At the PBEsol+DMFT level, a cobalt dopant on an aluminum site in A15 AlV₃ (sublattice concentration 1/8) shows a long-time d-shell moment in the paramagnet (maximum over sites) of 0.434 μB and a largest instantaneous d-shell magnetic moment of 1.945 μB. At the hybrid DFT (HSE06) level, GaRh₂V (space group I4/mmm) shows a magnetic moment of 0.3 Bohr magnetons per atom. At the DFT (r2SCAN) level, a phosphorus dopant on a sulfur site (site 2 of 5) in Cd₄MgS₅ (space group Cm) (sublattice concentration 1/15) shows a highest spin magnetic moment among all atomic sites of 0.299 μB. At the DFT (r2SCAN) level, CaRhSi(100) (space group P4/nmm) (film thickness 14.3 Å) shows a mean NN distance of 2.557 angstrom, a film thickness (nucleus to nucleus) of 13.07 angstrom and a shortest interatomic contact of 2.324 angstrom. According to hybrid DFT (HSE06), Nb₅W₃ (space group Cmmm) has a volume per atom of 17 Å3/atom. At the mBEEF level, GaLa₃Zn₂(100) (space group Cmmm) (film thickness 5.2 Å) (remark: doubtful: it includes the strain energy of another functional's geometry) shows a specific surface energy of 0.8 J/m². According to r²SCAN+rVV10, GeNiV(010) (space group P2₁/m) (film thickness 6.1 Å) has a specific surface energy of 2.4 J/m². At the DFT (PBEsol) level, sodium chromate(100) (space group I4̄2m) (film thickness 11.0 Å) shows an E_vac − E_CBM of 3.9 eV. At the vdW-DF-cx level, a film, in (010) orientation, of ScZn₃Zr (slab thickness of about 13 Å, indexed in the ordered cell, Sc atoms nearest the surface replaced with Mg) shows a DOS near E_F (about ±0.2 eV) of 0.620 states/eV per atom. At the DFT (PBEsol) level, Fe₂ScV(110) (space group P4/mmm) (film thickness 8.2 Å) shows a work function Φ of 4.1 eV. At the r²SCAN+D3(BJ) level, a two-dimensional structure of Al₂Br₃P₃Si₂ (space group P31m) (N = 2 layers) (remark: doubtful) shows an E_vac − E_CBM of 3.8 eV. According to SCAN+rVV10, Mn substituting for Mo in beta-MoSi2 (space group P6222) (1 in 9) has a net spin magnetic moment per cell of 1 μB and a highest spin magnetic moment among all atomic sites of 1.908 μB. At the DFT (PBEsol) level, NNbO (space group I4₁md) shows a calculated VBM–CBM gap of 1.0 eV. Experimentally, NNbO (P21/c) has a band gap of 2.1 eV (film). According to DFT (PBEsol), Hf₂Mg₂Pt₃(101̄1) (space group R3̄m) (film thickness 7.8 Å) has a work function Φ of 3.3 eV. According to r²SCAN+D3(BJ), a beryllium dopant on a magnesium site in layered hexagonal MgMoN₂ (sublattice concentration 1/8) has a calculated maximum gap around the Fermi energy of 0.802 eV and a calculated HOMO-LUMO energy gap ΔE_HL of 0.802 eV. At the r²SCAN+D3(BJ)-ATM level, Hg₂STe₂Zn(100) (space group I4̄m2) (film thickness 4.3 Å) shows an E_vac − E_CBM of 4.0 eV. At the HSE12 level, Ba₃C₄Fe (space group P1̄) shows a DOS near E_F (about ±0.4 eV) of 0.241 states/eV per atom, a spin polarization near the Fermi level of -12.10 % and a highest spin magnetic moment among all atomic sites of 2.353 μB. According to DFT (PBEsol), Mn substituting for Si (6-fold site) in BaSi4O9 (space group P-6c2) (1 in 8) has a net spin magnetic moment per cell of 3 μB and a highest spin magnetic moment among all atomic sites of 2.505 μB. According to PBEsol+SOC, Cs2Rb2RhO4 (space group Cm) has a highest spin magnetic moment among all atomic sites of 1.526 μB and a maximum absolute site-resolved orbital moment m_orb of 0.087 μB. According to DFT (PBEsol), Cu₂GeHgSSe₃(010) (space group Cm) (film thickness 4.0 Å) has an ionisation energy of 5.6 eV. According to DFT (r2SCAN), C₃GeSi₈ (space group Pmm2) has a cell parameter a of 3.440 angstrom, a lattice constant b of 10.61 angstrom and a cell length c of 4.970 angstrom. At the DFT (PBEsol) level, AgPd₂Y₄(101̄1) (space group R3̄m) (film thickness 4.2 Å) shows a DOS near E_F (about ±0.2 eV) of 1.023 states/eV per atom. At the DFT (LDA) level, the (100) surface of BaZn2AlGe (space group I4mm) (6.7 Å film) shows a DOS near E_F (about ±0.2 eV) of 0.401 states/eV per atom. At the HSE12 level, β-cobalt pyrophosphate shows a highest spin magnetic moment among all atomic sites of 2.750 μB.